Simulation summary

[HSE06] TiTaCoAl₅ (#123), constrained to the TiTaNbAl₅ lattice: theoretical band gap = 0.00 eV
[BEEF-vdW] α-AgGaO2 (R-3m): theoretical band gap = 0.63 eV [experimental value: optical gap = 2.38 eV (optical onset)]